tetragonal LiAgSe (space group P4/nmm, no. 129), biaxial ε_∥ = -1%, (001) plane
functional: revTPSS
strain energy: 1.696 meV/atom
average in-plane stress (tensile positive): -0.880 GPa

tetragonal SrCu2O2 (space group I4_1/amd, no. 141), biaxial ε_∥ = +1%, (001) plane
functional: DFT-PBE
a: 5.600 angstrom
cell parameter along the c axis: 9.817 angstrom
density: 5.323 g cm⁻³
mean nearest-neighbour distance: 1.982 angstrom
min. Cu–1NN distance: 1.866 angstrom
longest Cu–X distance (X = first-shell neighbor): 1.866 angstrom
lab value: unstrained SrCu2O2 (I41/amd): a = 5.48, c = 9.82 Å, density = 5.54 g/cm³ (single crystal, X-ray density, X-ray diffraction)

tetragonal CdSnO2 (space group P4/nmm, no. 129)
functional: r2SCAN+D3(BJ)
hole effective mass (harmonic mean over directions): 0.651 mₑ

monoclinic YLuSi2O7 (space group C2, no. 5)
functional: DFT (r2SCAN)
remark: doubtful
hole effective mass (harmonic mean over directions): 2.546 mₑ

trigonal HfTa5C6 (space group P-3m1, no. 164)
functional: DFT (r2SCAN)
remark: doubtful: it includes the strain energy of another functional's geometry
formation enthalpy: -0.81 eV atom⁻¹

stannite Cu2MnSnS4 (space group I-42m, no. 121)
functional: optB86b-vdW
near-Fermi-level density of states (DOS, window half-width ≈ 0.2 eV): 0.154 states/eV per atom
degree of spin polarisation around E_F: 21.07 %
largest atomic spin magnetic moment: 3.984 Bohr magnetons
lab value: ordered moment = 4.28 μB (single crystal, for Mn, 2 K, single-crystal neutron diffraction)

tetragonal TlKPb2I6 (space group P4/mmm, no. 123)
functional: optB88-vdW
calculated energy band gap: 1.42 eV

BiSbSeTe2, sheet
functional: r2SCAN+D3(BJ)
remark: doubtful
electron affinity χ: 4.26 eV

cubic SiIn (space group Fm-3m, no. 225)
functional: PBE+D3(BJ)
near-Fermi-level density of states (DOS, window half-width ≈ 0.2 eV): 0.476 states/eV per atom
average v_F: 12.40 10⁵ m/s

hexagonal Al2SbI (space group P-6m2, no. 187)
functional: DFT (LDA)
mean atomic volume: 31.1 Å^3/atom

fluorite-type CoSi2 (space group Fm-3m), +0.5% uniaxial strain along [111]
functional: DFT (r2SCAN)
mean atomic volume: 12.5 Å^3/atom
lab value: unstrained CoSi2 (Fm-3m): volume = 12.87 Å³/atom (diffraction)

TaMoS2Te2 (space group P3m1)
functional: r2SCAN+D3(BJ)
mean atomic volume: 22.2 Å^3/atom